First-principles data

WC gives selenium on the bromine site (SeBr) (3-fold site) in Br5 Cs3 Li2 in Cm, #8 (1 out of 15) a theoretical widest gap near the Fermi level of 3.089 eV and a theoretical gap between filled and empty levels of 0.287 eV.
DD-r2SCANH gives aluminum on the gallium site (AlGa) (site 1 of 2) in Ga6 In1 P7 in R3, #146 (Al doping level: 16.7%) a theoretical widest gap near the Fermi level of 2.447 eV and a theoretical gap between filled and empty levels of 2.447 eV.
HSE06+D3(BJ) predicts that As1 S2 in P21, #4 has a theoretical widest gap near the Fermi level of 2.027 eV and a theoretical gap between filled and empty levels of 2.027 eV.
r²SCAN predicts that iodine on the selenium site (ISe) (next to 1 Cd and 3 Zn) in Cd3 S2 Se3 Zn2 in Cm, #8 (1 out of 9) has a theoretical widest gap near the Fermi level of 1.030 eV and a theoretical gap between filled and empty levels of 0.000 eV.
GGA-PBEsol predicts that fluorine on the oxygen site (FO) in Al1 H1 O4 Sr3 in I4/mcm, #140 (1 out of 16) has a theoretical widest gap near the Fermi level of 4.377 eV and a theoretical gap between filled and empty levels of 0.000 eV.
LAK predicts that a neutral gallium monovacancy (VGa) (site 2 of 4) in Al1 As1 Ga4 Sb4 in Cm, #8 (30-site supercell) has a theoretical widest gap near the Fermi level of 0.661 eV and a theoretical gap between filled and empty levels of 0.000 eV.
r2SCAN+SOC gives Mo1 S1 Se7 W3 in Pm, #6 a theoretical widest gap near the Fermi level of 0.994 eV and a theoretical gap between filled and empty levels of 0.994 eV.
HSE gives Pb8 S3 Se1 Te4 in R-3m, #166 a theoretical widest gap near the Fermi level of 0.966 eV and a theoretical gap between filled and empty levels of 0.966 eV.
LDA gives Pb1 Se2 Sr1 in R-3m, #166 a theoretical widest gap near the Fermi level of 1.300 eV and a theoretical gap between filled and empty levels of 1.300 eV.
PBE0 predicts that kesterite-type Cu2ZnGeTe4 (remark: doubtful) has a theoretical widest gap near the Fermi level of 1.321 eV.
MS1 gives yttrium on the strontium site (YSr) in strontium stannate (SrSnO3) in Imma, #74 (1 out of 6) a theoretical widest gap near the Fermi level of 2.224 eV and a theoretical gap between filled and empty levels of 0.000 eV. In experiments on undoped SrSnO3 (Pnma), the band gap is 3.9 eV (powder, 295 K, UV-Vis-NIR reflectance).
HSE predicts that molybdenum on the vanadium site (Mo_V) (site 1 of 2) in tavorite-type LiPVO4F (Mo doping level: 16.7%) has a theoretical widest gap near the Fermi level of 2.224 eV, a theoretical gap between filled and empty levels of 2.224 eV and a net spin moment of the cell of 13 μB.
HSE gives molybdenum on the antimony site (MoSb) in Sb2 Sn1 Te4 in R-3m, #166 (1 out of 8) a theoretical widest gap near the Fermi level of 0.514 eV, a theoretical gap between filled and empty levels of 0.514 eV, a net spin moment of the cell of 3 μB and a largest spin moment on one atom of 2.502 μB.
HSE gives cobalt on the titanium site (CoTi) in layered perovskite strontium orthotitanate (1 out of 5) (remark: doubtful) a theoretical widest gap near the Fermi level of 2.317 eV. Experiment gives undoped Sr2TiO4 (I4/mmm) a band gap of 3.52 eV (powder, 295 K, diffuse reflectance).
r2SCAN+D3(BJ)-ATM predicts that lithium triniobate (LiNb3O8) in P21/m, #11 has a theoretical widest gap near the Fermi level of 3.149 eV and a theoretical gap between filled and empty levels of 3.149 eV. Measurements on LiNb3O8 (P21/c) find a band gap of 3.89 eV (powder, optical absorption edge).
HSE gives Ag substituting for Mg in MgCd2HgS4 in I-42m (1 in 4) (remark: doubtful: differences from other cells or methods may come from unequal k-meshes, smearings or other settings) a theoretical widest gap near the Fermi level of 1.410 eV, a net spin moment of the cell of 1 μB and a largest spin moment on one atom of 0.159 μB.